Calculated properties

ThAs2 (Pnma) by r2SCAN meta-GGA → atomic volume 24 A^3/atom; vs measured: ThAs2 (P4/nmm): volume = 23.86 Å³/atom (diffraction)
Au2Ga2Sb (P-3m1) by r2SCAN meta-GGA → atomic volume 21 A^3/atom
Dy4Pd3AgBi4 (P-43m) by r2SCAN meta-GGA → atomic volume 25 A^3/atom
ThCu4Ag (F-43m) by r2SCAN meta-GGA → atomic volume 16 A^3/atom
CaPdAs (Pnma) by r2SCAN meta-GGA → atomic volume 20 A^3/atom
AgCd8Zn3Te12 (P1) by r2SCAN meta-GGA → atomic volume 33 A^3/atom
Sr2NiMoO6 (I4/m) by r2SCAN meta-GGA → atomic volume 12 A^3/atom; vs measured: volume = 12.16 Å³/atom (diffraction)
MgCl6 (C2/m) by r²SCAN+rVV10 → atomic volume 25 A^3/atom
Ti6GaC (R-3) by r2SCAN meta-GGA → atomic volume 16 A^3/atom
CaTi(BO3)2 (R-3) by r2SCAN meta-GGA → atomic volume 10 A^3/atom
AgCuHgSnSe4 (I-4) by r²SCANh → atomic volume 26 A^3/atom
BaAgIn2Sn (I4mm) by r2SCAN meta-GGA → atomic volume 28 A^3/atom
Dy4S3Br (P63/mmc) by r2SCAN meta-GGA → atomic volume 22 A^3/atom
Mg2Sn2(SO4)5(SeO4) (P1) by r²SCANh → atomic volume 14 A^3/atom
Sc5TlGa2 (I4/mcm) by r²SCAN+rVV10 → atomic volume 22 A^3/atom
ZnTi4N3 (P63/mmc) by DFT-LDA → atomic volume 11 A^3/atom
Y2Mn3RuGe4 (P-4m2) by r2SCAN meta-GGA → atomic volume 18 A^3/atom
K3PdHg2 (Immm) by r2SCAN meta-GGA → atomic volume 37 A^3/atom
GaAlSe3 (Cc) by r²SCAN+rVV10 → atomic volume 25 A^3/atom
Y4OSe3 (I4/mmm) by r2SCAN meta-GGA → atomic volume 22 A^3/atom
AgVP2Se6 (P1) by r²SCAN+rVV10 → atomic volume 24 A^3/atom; vs measured: AgVP2Se6 (C2): volume = 23.35 Å³/atom (diffraction)
La2Rh4Sb3 (Cmce) by r2SCAN meta-GGA → atomic volume 21 A^3/atom
RbLa2CuSe4 (Cmcm) by HSE06 hybrid DFT → atomic volume 30 A^3/atom
ordered Sn0.5Ge0.5 (F-43m) by r2SCAN meta-GGA → atomic volume 29 A^3/atom